Calculated properties

According to DFT-r2SCAN, Sc15IrC8 (#156) has a V/N of 17 Å3/atom.
At the r2SCAN+rVV10, against HSE06's band edges level, a nitrogen-on-selenium substitution in Cd5SeS4 (#160) shows an acceptor ionization energy of 0.51 eV and a depth of the deepest CTL from the closest band edge of 0.51 eV.
According to r2SCAN+D4, α-ZrNI (Pmmn) has a magnetic moment of 0.0 Bohr magnetons per atom.
At the DFT-r2SCAN level, Ti2GaGe3 (001) (#38) (remark: on the first side of (001), next to Ge and Ti, at a higher saddle than the lowest, with the bond at 1.75 Å) shows a N2 dissociation TS energy (r2SCAN) of 1.370 eV.
At the DFT-r2SCAN level, ThPd2Zn9 (#141) shows a V/N of 16 Å3/atom.
According to DFT-r2SCAN, Cu2BeSiTe4 (#82) has a calculated density of 5.60 g/cm³, an energy relative to the most stable decomposition products of 8 meV per atom and a cohesive energy (E_coh) of 3.37 eV atom⁻¹.
At the DFT-HSE06 level, MgHgZn2S4 (#121) shows a calculated energy band gap of 2.7 eV.
At the the study of a defect (r2SCAN+rVV10, against HSE06's band edges) level, aluminum in an interstitial position in wurtzite InSb (#186) shows a formation energy of the defect with the Fermi level at mid-gap, under growth conditions that favour it of 1.58 eV and an interstitial formation energy at mid-gap (elemental reference) of 1.44 eV.
At the derived from HSE06, and from the study of self-trapping (r2SCAN+rVV10, with the carrier's self-interaction removed), with any spin-orbit correction level, La2O(CN2)2 (C2/c) shows a calculated band gap (including any spin-orbit correction) minus the self-trapped hole level depth of 3.43 eV.
According to RPBE, Nb4BeC2 (130) (#63) has an Ead of N using RPBE of -2.68 eV.
According to DD-RSH-CAM with spin-orbit coupling, LiNbO3-type ZnTiO3 (R3c) has a calculated minimum direct energy gap less the fundamental gap with the dielectric-dependent range-separated hybrid DD-RSH-CAM of 0.09 eV.
At the DFT-r2SCAN level, Zr6N (0001) (#162) shows a WF of 4.3 eV.
At the r2SCAN+rVV10 level, ScNiSn (Pnma) shows a magnetic moment of 0.0 Bohr magnetons per atom.
According to r2SCANh, TiIn23Al8P32 (#111) (remark: the magnetic order is undecided) has a largest atomic magnetic moment of 0.78 Bohr magnetons and a magnetisation μ0M of 0.01 T.
According to r2SCAN+D4, TbB (#63) (remark: 4f moments left out) has a magnetic moment of 0.0 Bohr magnetons per atom.
According to DFT-r2SCAN, Gd3Tl5 (#63) has a ΔEf of -0.4 eV atom⁻¹.
According to r2SCAN+rVV10, Zn3Cr3O8 (#166) has a V/N of 10 Å3/atom.
According to r2SCAN+rVV10, InTe3 (#63) has a bulk modulus K of 39 GPa.
According to DFT-r2SCAN, the (111) surface of Sc2GaGe (Amm2) has a γ_surf of 1.2 J/m².
At the the study of doping limits (r2SCAN+rVV10, against HSE06's band edges) level, CsDyZnSe3 (#63) shows an n-type Fermi-level limit below EC of 0.54 eV, a p-type doping limit above the VBM of -0.21 eV and a max(n-type doping limit below CBM, p-type doping limit above VBM) of 0.54 eV.
According to DFT-r2SCAN, Sm3AgN (#74) has a calculated density of 8.19 g/cm³, an energy relative to the most stable decomposition products of -17 meV per atom and a density of states at the Fermi level of 0.69 per eV per atom.
At the DFT-HSE06 level, ZnV2O6 (#60) shows a calculated energy band gap of 3.5 eV. As measured, ZnV2O6 (C2/m) has a band gap of 2.09 eV (powder, diffuse reflectance).
At the DFT-r2SCAN level, Cr3GaN (111) (#115) shows a γ_surf of 1.8 J/m².
At the DFT-r2SCAN level, Zn2Al2S5 (10-1) (#4) shows a r²SCAN adsorption energy E_ads of molecularly adsorbed H2 of -0.08 eV.
At the DFT-HSE06 level, Na2BaGeO4 (#121) shows a calculated minimum vertical gap between the valence and conduction bands of 5.35 eV, a calculated Eg^SOC of 5.29 eV, a calculated density of 4.47 g/cm³ and an energy relative to the most stable decomposition products of 12 meV per atom.
At the DFT-r2SCAN level, Dy2InGe2 (110) (#127) shows a γ_surf of 1.0 J/m².
At the r2SCAN+rVV10 level, FeTaSe3 (#11) shows a magnetic moment of 0.0 Bohr magnetons per atom.
At the DFT-HSE06 level, Fe11Ti5O24 (#1) shows a V/N of 10 Å3/atom.
At the r2SCAN+rVV10 level, Y4CI5 (100) (#12) shows a WF of 3.3 eV.
According to RPBE, delta-TiN (100) (remark: on (100), O next to Ti, H to N) has an E_ads(dissociated H2O, adjacent fragments, RPBE) of -0.05 eV.
According to HSEsol, La6WO12 (#148) has a ΔEf of -3.4 eV atom⁻¹. In the lab, La6WO12 (phase not stated) shows a formation enthalpy of -6412 kJ/mol.
According to DFT-HSE06, Mg2V3O8 (#186) (remark: the magnetic order is undecided) has a magnetic moment of 0.2 Bohr magnetons per atom.